crystal & space group & case & functional & result & measured \\
\hline
AlB2-type titanium diboride & No. 191 & at 8 GPa & PW91 & density of states within about 0.2 eV of the Fermi level 0.123 states/eV per atom & - \\
Sm-type elemental lithium & - & +2% axial strain along [0001] at fixed cross-section & LDA & density of states within about 0.2 eV of the Fermi level 0.501 states/eV per atom; mean Fermi velocity 7.647 10⁵ m/s & - \\
LaCo2B2 & I4/mmm & +0.8% biaxial strain in the (001) plane & r2SCAN & density of states within about 0.2 eV of the Fermi level 0.407 states/eV per atom; energy relative to the unstrained cell 1.731 meV/atom; mean in-plane stress, positive in tension 2.676 GPa & - \\
CdHgS₂ & No. 166 & - & AM05 & density of states within about 0.2 eV of the Fermi level 0.285 states/eV per atom; mean Fermi velocity 4.085 10⁵ m/s & - \\
CuS2 & Pnnm & +1.5% uniaxial strain along [100], other dimensions held & revPBE & density of states within about 0.2 eV of the Fermi level 0.475 states/eV per atom; energy relative to the unstrained cell 1.536 meV/atom; uniaxial stress, positive in tension 1.800 GPa & - \\
Ge₂SiC & No. 156 & - & r2SCAN & density of states within about 0.2 eV of the Fermi level 0.247 states/eV per atom & - \\
GdPtHgMg & No. 216 & lattice fixed to that of GdPtHgCd & r2SCAN & density of states within about 0.2 eV of the Fermi level 0.565 states/eV per atom; mean Fermi velocity 7.208 10⁵ m/s; spin polarisation near the Fermi level -0.78 %; largest spin moment on one atom 7.095 μB & - \\
Au₂Cu₂InAg & No. 107 & - & PBE & density of states within about 0.2 eV of the Fermi level 0.341 states/eV per atom & - \\
CrTiHfN₃ & No. 44 & +1% (001) biaxial strain & rSCAN & density of states within about 0.2 eV of the Fermi level 0.306 states/eV per atom; spin polarisation near the Fermi level -25.10 %; largest spin moment on one atom 2.743 μB & - \\
NiCoAl & No. 216 & biaxially strained by -2.25% in the (001) plane, cell otherwise fixed & PBE & density of states within about 0.2 eV of the Fermi level 1.491 states/eV per atom; mean Fermi velocity 1.739 10⁵ m/s; spin polarisation near the Fermi level -65.81 %; largest spin moment on one atom 0.776 μB; energy relative to the unstrained cell 13.96 meV/atom; mean in-plane stress, positive in tension -6.902 GPa & - \\
Hf₃TiN₄ & No. 139 & +1.2% (001) biaxial strain & optB88-vdW & density of states within about 0.2 eV of the Fermi level 0.368 states/eV per atom & - \\
Co₂Pd & No. 164 & -0.75% strain applied along the [0001] axis & PBE & density of states within about 0.2 eV of the Fermi level 0.898 states/eV per atom; mean Fermi velocity 3.623 10⁵ m/s; spin polarisation near the Fermi level -63.35 %; largest spin moment on one atom 1.801 μB; energy relative to the unstrained cell 0.719 meV/atom; uniaxial stress, positive in tension -2.233 GPa & - \\
VNbO4 & Cmmm & - & r2SCAN & density of states within about 0.2 eV of the Fermi level 0.405 states/eV per atom; spin polarisation near the Fermi level 82.25 %; largest spin moment on one atom 1.635 μB & - \\
FeCoNi & No. 107 & +1% (100) biaxial strain & PBEsol & density of states within about 0.2 eV of the Fermi level 1.138 states/eV per atom; mean Fermi velocity 2.564 10⁵ m/s; spin polarisation near the Fermi level -68.60 %; largest spin moment on one atom 2.588 μB & - \\
metallic silver & No. 225 & - & PBE & density of states within about 0.2 eV of the Fermi level 0.262 states/eV per atom; mean Fermi velocity 14.25 10⁵ m/s & - \\
FeCo7 & P4/mmm & -1.5% uniaxial strain along [100] & PBEsol & density of states within about 0.2 eV of the Fermi level 1.116 states/eV per atom; spin polarisation near the Fermi level -64.05 %; largest spin moment on one atom 2.529 μB; energy relative to the unstrained cell 1.216 meV/atom; uniaxial stress, positive in tension -2.277 GPa & - \\
nickel & No. 225 & -1.5% (111) biaxial strain & PBE & density of states within about 0.2 eV of the Fermi level 1.545 states/eV per atom; mean Fermi velocity 2.981 10⁵ m/s; spin polarisation near the Fermi level -78.56 %; largest spin moment on one atom 0.659 μB; energy relative to the unstrained cell 6.401 meV/atom; mean in-plane stress, positive in tension -6.734 GPa & unstrained Ni (Fm-3m): ordered moment = 0.62 μB (for Ni, neutron scattering) \\
NiZnSe₂ & No. 166 & biaxially strained by -2.4% in the (0001) plane, cell otherwise fixed & PBEsol & density of states within about 0.2 eV of the Fermi level 0.535 states/eV per atom; mean Fermi velocity 5.662 10⁵ m/s; energy relative to the unstrained cell 14.20 meV/atom; mean in-plane stress, positive in tension -6.068 GPa & - \\
IrPdSi₂ & No. 25 & - & PBEsol & density of states within about 0.2 eV of the Fermi level 0.289 states/eV per atom; mean Fermi velocity 5.624 10⁵ m/s; shear modulus (Hill average) 85.51 GPa; Young's modulus (Hill average) 226.5 GPa; Poisson's ratio (Hill average) 0.324; longitudinal speed of sound in a polycrystal 5.519 km/s & - \\
V₃Mn & No. 65 & +1.2% strain applied along the [001] axis & PBE+rVV10L & density of states within about 0.2 eV of the Fermi level 0.984 states/eV per atom; energy relative to the unstrained cell 1.129 meV/atom; uniaxial stress, positive in tension 2.394 GPa & - \\
manganese monoselenide & No. 225 & - & PBE & density of states within about 0.2 eV of the Fermi level 0.509 states/eV per atom; mean Fermi velocity 5.098 10⁵ m/s; spin polarisation near the Fermi level -4.97 %; largest spin moment on one atom 4.187 μB & - \\
Mo & P6/mmm & - & optB88-vdW & density of states within about 0.2 eV of the Fermi level 1.275 states/eV per atom; mean Fermi velocity 4.370 10⁵ m/s & - \\
HfZrN₂ & No. 187 & - & r2SCAN & density of states within about 0.2 eV of the Fermi level 0.256 states/eV per atom & - \\
tin monocarbide & No. 156 & - & r2SCAN+rVV10 & density of states within about 0.2 eV of the Fermi level 0.224 states/eV per atom & - \\